ordered SrZr0.5Ti0.5O3 (P4/mmm) by PBE => lattice parameter a 5.720 Å, unit-cell parameter c 4.078 Å, D_calc 5.107 g/cm3, mean distance to the closest neighbouring atom 2.165 Å, average bond length from Zr to its 6 closest atoms 2.067 Å
AlGaO3 (R3c) by r2SCAN => lattice parameter a 4.873 Å, unit-cell parameter c 13.19 Å
TiO2, (100) film, about 14 Å thick by PBE => lattice parameter a 2.968 Å, unit cell dimension b 4.647 Å, mean distance to the closest neighbouring atom 1.873 Å, thickness excluding van der Waals radii 13.57 Å
ordered Sc0.8Al0.2N (Immm) by PBEsol => lattice parameter a 3.103 Å, unit cell dimension b 4.439 Å, unit-cell parameter c 15.50 Å
Pt4SSe7, Fe substituting for Pt (site 1 of 3) in a sheet, 1 in 8 by PBE => lattice parameter a 6.402 Å, unit cell dimension b 7.402 Å, thickness excluding van der Waals radii 2.698 Å, mean dopant-site bond length (CN = 6) 2.431 Å, relative change in area per atom -1.407 %
Cd3Zn2S3Se2 (Cm) by r2SCAN => lattice parameter a 7.066 Å, unit cell dimension b 4.080 Å, unit-cell parameter c 17.01 Å
TiSnPb2O6 (I4/m) by PBE => lattice parameter a 5.691 Å, unit-cell parameter c 8.164 Å, D_calc 8.503 g/cm3, mean distance to the closest neighbouring atom 2.131 Å, minimum interatomic distance 1.984 Å
BN (P-6m2), substitutional aluminum on the boron site (site 1 of 2), sublattice concentration 1/18 by r²SCAN+rVV10 => lattice parameter a 2.521 Å, unit-cell parameter c 6.409 Å, mean dopant-site bond length (CN = 3) 1.745 Å, relative variation of the volume per atom 0.812 %
Bi2SeS2 (Pm) by PBE+D3(BJ) => lattice parameter a 7.019 Å, unit cell dimension b 4.057 Å, unit-cell parameter c 9.567 Å, D_calc 7.046 g/cm3, mean distance to the closest neighbouring atom 2.796 Å, lattice angle β of the conventional cell 103.9 °
SnSb2Te4 (R-3m) by rev-vdW-DF2 => lattice parameter a 4.366 Å, unit-cell parameter c 41.53 Å [experiment: a = 4.296, c = 41.546 Å (trigonal, XRD)]
MoS2, sheet by PBE => lattice parameter a 3.182 Å, thickness excluding van der Waals radii 3.126 Å
BiSb3SeS2Te3 (Cm) by PBE+D3(BJ) => lattice parameter a 7.153 Å, unit cell dimension b 4.124 Å, unit-cell parameter c 19.33 Å, D_calc 6.455 g/cm3, mean distance to the closest neighbouring atom 2.893 Å, average bond length from Se to its 3 closest atoms 2.852 Å
Nb2CN (R-3m) by r2SCAN => lattice parameter a 3.150 Å, unit-cell parameter c 15.47 Å
Al5Zn2 (C2/m), substitutional germanium on the aluminum site (next to 6 Al and 6 Zn), x_Ge = 6.67% by PBE => lattice parameter a 9.508 Å, unit cell dimension b 2.870 Å, unit-cell parameter c 8.396 Å, mean dopant-site bond length (CN = 12) 2.869 Å, relative variation of the volume per atom 0.646 %
NbSTe (P-6m2), substitutional nitrogen on the sulfur site, sublattice concentration 1/8 by PBE+D3(BJ) => lattice parameter a 3.369 Å, unit-cell parameter c 12.96 Å, mean dopant-site bond length (CN = 3) 2.040 Å, relative variation of the volume per atom -1.163 %
WNbS3Te (P3m1), at a (0001) biaxial strain of +0.8%, indices referred to the ordered structure's axes by rev-vdW-DF2 => lattice parameter a 3.338 Å, unit-cell parameter c 12.53 Å
NbTaCN (P3m1), substitutional titanium on the tantalum site, sublattice concentration 1/9 by PBE => lattice parameter a 3.034 Å, unit-cell parameter c 5.478 Å, mean dopant-site bond length (CN = 6) 2.220 Å, relative variation of the volume per atom -0.452 %
Ni2SiO4 spinel, substitutional bismuth on the nickel site, sublattice concentration 1/8 by PBE => lattice parameter a 8.321 Å, mean dopant-site bond length (CN = 6) 2.315 Å, relative variation of the volume per atom 6.909 %
ScCl3 (R-3), at a (0001) biaxial strain of +1.5% by PBE+D3(BJ) => lattice parameter a 6.447 Å, unit-cell parameter c 17.62 Å [experiment: unstrained ScCl3 (R-3): a = 6.378, c = 17.79 Å (293 K, diffraction)]
Sn3SeTe2 (P-3m1) by PBEsol => lattice parameter a 4.356 Å, unit-cell parameter c 10.67 Å
ordered Hf0.5Ti0.5SSe (P-3m1), substitutional tin on the hafnium site, sublattice concentration 1/4 by PBE+D3(BJ) => lattice parameter a 3.561 Å, unit-cell parameter c 11.64 Å, mean dopant-site bond length (CN = 6) 2.692 Å, relative variation of the volume per atom 1.865 %
Pd2KO3 (R-3m), substitutional nitrogen on the oxygen site, sublattice concentration 1/12 by PBE => lattice parameter a 6.215 Å, unit-cell parameter c 18.61 Å, mean dopant-site bond length (CN = 3) 1.983 Å, relative variation of the volume per atom 0.154 %
Co3O4 (I41/amd), substitutional nickel on the cobalt site (6-fold site), sublattice concentration 1/12 by PBEsol => lattice parameter a 5.648 Å, unit-cell parameter c 7.991 Å, mean dopant-site bond length (CN = 6) 1.946 Å, relative variation of the volume per atom 0.275 %
Ba2Ni5Ge4 (C2/m) by PBEsol => lattice parameter a 12.32 Å, unit cell dimension b 3.981 Å, unit-cell parameter c 9.513 Å, D_calc 6.954 g/cm3, mean distance to the closest neighbouring atom 2.485 Å, lattice angle β of the conventional cell 118.5 ° [experiment: a = 12.523, b = 4.056, c = 9.503 Å (on the paper's own axes)]
B2AlSb3 (Cm), substitutional zinc on the boron site, sublattice concentration 1/10 by PBEsol => lattice parameter a 6.860 Å, unit cell dimension b 11.88 Å, unit-cell parameter c 3.887 Å, mean dopant-site bond length (CN = 4) 2.534 Å, relative variation of the volume per atom 2.365 %
LiNbO3-type MgSiO3 by r2SCAN => lattice parameter a 4.825 Å, unit-cell parameter c 12.43 Å, D_calc 3.991 g/cm3, mean distance to the closest neighbouring atom 1.804 Å, minimum interatomic distance 1.756 Å [experiment: MgSiO3 (enstatite, Pbca): density = 3.194 g/cm³ (at STP)]
scheelite HfGeO4, substitutional vanadium on the hafnium site, sublattice concentration 1/4 by PBE => lattice parameter a 4.860 Å, unit-cell parameter c 10.43 Å, mean dopant-site bond length (CN = 8) 2.128 Å, relative variation of the volume per atom -2.695 %
Sc2YN3 (Immm), substitutional carbon on the nitrogen site (site 2 of 2), x_C = 16.7% by PBEsol => lattice parameter a 3.270 Å, unit cell dimension b 4.619 Å, unit-cell parameter c 9.868 Å, mean dopant-site bond length (CN = 6) 2.348 Å, relative variation of the volume per atom 1.652 %
GaIn2Sb3 (P3m1) by PBEsol => lattice parameter a 4.517 Å, unit-cell parameter c 11.08 Å
ordered GaSe0.5S0.5 (P-6m2) by r²SCAN+D3(BJ) => lattice parameter a 3.665 Å, unit-cell parameter c 15.79 Å
ordered Hf0.25Zr0.75N (Imm2), substitutional chlorine on the nitrogen site (next to 2 Hf and 4 Zr), x_Cl = 6.25% by r2SCAN => lattice parameter a 3.198 Å, unit cell dimension b 11.11 Å, unit-cell parameter c 5.541 Å, mean dopant-site bond length (CN = 6) 2.479 Å, relative variation of the volume per atom 2.963 %
Cd3SSe2 (Cm) by r2SCAN => lattice parameter a 15.79 Å, unit cell dimension b 4.280 Å, unit-cell parameter c 10.18 Å